Comparing methods with experiment: volume

Pr12C6I17 (C2/c): calculated: r2SCAN+rVV10 34.15 Å³/atom | measured: 33.56 Å³/atom (diffraction)
Nd2Zn6Ge3 (P-62m): calculated: PBE 19.03 Å³/atom; r2SCAN 18.54 Å³/atom | measured: 18.75 Å³/atom (diffraction)
NdCl3·6H2O (P2/c): calculated: r2SCAN+rVV10 11.19 Å³/atom | measured: 11.48 Å³/atom (100 K, diffraction)
RbGaCl4 (Pnma): calculated: r2SCAN+rVV10 29.47 Å³/atom | measured: 30.68 Å³/atom (293 K, diffraction)
EuPO4 (P21/c): calculated: rev-vdW-DF2 12.06 Å³/atom; PBEsol 11.82 Å³/atom; r2SCAN 11.89 Å³/atom; LDA 11.38 Å³/atom; HSE06 11.86 Å³/atom | measured: 11.73 Å³/atom (diffraction)
BiI3 (P-3): calculated: PBE+D3(BJ) 45.12 Å³/atom; PET-OMat-S+D3(BJ) (machine-learned potential) 45.13 Å³/atom; PET-OMAD-S+D3(BJ) (machine-learned potential) 40.49 Å³/atom | measured: 41.94 Å³/atom (diffraction)
BiCu3S3 (P212121): calculated: r2SCAN+D4 18.68 Å³/atom; PBE0 19.91 Å³/atom; PBE 19.78 Å³/atom; HSE06 19.96 Å³/atom; r2SCAN 19.23 Å³/atom | measured: 19.26 Å³/atom (diffraction)
C17H15NO4 (P1): calculated: rVV10 9.241 Å³/atom; r2SCAN+D4 9.35 Å³/atom; r2SCAN+rVV10 9.15 Å³/atom; PET-OMat-S+D3(BJ) (machine-learned potential) 9.179 Å³/atom; r2SCAN+D3(BJ) 9.254 Å³/atom | measured: 10.02 Å³/atom (293 K, diffraction)
L-cysteine form I (C3H7NO2S): calculated: r2SCAN+D3(BJ) 9.252 Å³/atom; rVV10 9.399 Å³/atom; r2SCAN+rVV10 9.21 Å³/atom; r2SCAN+D3(BJ)-ATM 9.307 Å³/atom; MACE-MPA-0+D3(BJ) (machine-learned potential) 9.586 Å³/atom | measured: 9.40 Å³/atom (30 K, diffraction)
Cs2Cr(NO3)5 (P3221): calculated: r2SCAN+U 15.61 Å³/atom | measured: 15.23 Å³/atom (diffraction)
C5H12O4 (I-4): calculated: HSE06+D3 7.252 Å³/atom; rVV10 7.326 Å³/atom; SevenNet-l3i5+D3(BJ) (machine-learned potential) 7.177 Å³/atom; r2SCAN+rVV10 7.16 Å³/atom; r2SCAN+D3(BJ) 7.227 Å³/atom | measured: 7.49 Å³/atom (15 K, diffraction)
CH3O7PrS (P43): calculated: r2SCAN+rVV10 10.67 Å³/atom | measured: 11.02 Å³/atom (296 K, diffraction)
IrSbS (Pca21): calculated: HSE06 18.35 Å³/atom; SevenNet-l3i5 (machine-learned potential) 18.99 Å³/atom; r2SCAN 18.68 Å³/atom; PET-OMat-S+D3(BJ) (machine-learned potential) 18.34 Å³/atom; PBEsol 18.25 Å³/atom | measured: 18.23 Å³/atom (diffraction)
BaSn3 (P63/mmc): calculated: r2SCAN 32.31 Å³/atom; PBE+D3(BJ) 31.79 Å³/atom; LDA 29.44 Å³/atom; PBE 32.42 Å³/atom; PBEsol 30.49 Å³/atom | measured: 30.93 Å³/atom (120 K, diffraction)
rock-salt TaC: calculated: PBE0 11 Å³/atom; PBEsol 10.95 Å³/atom; HSE06 11.01 Å³/atom; PBE 11.22 Å³/atom; r2SCAN 11.11 Å³/atom | measured: 11.04 Å³/atom (diffraction)
4H-NbSe2 (P-6m2): calculated: r2SCAN+rVV10 22.41 Å³/atom; r2SCAN+D3(BJ) 21.78 Å³/atom; PBE+D3(BJ) 20.64 Å³/atom; rev-vdW-DF2 21.56 Å³/atom | measured: 21.56 Å³/atom (diffraction); 22.24 Å³/atom (diffraction)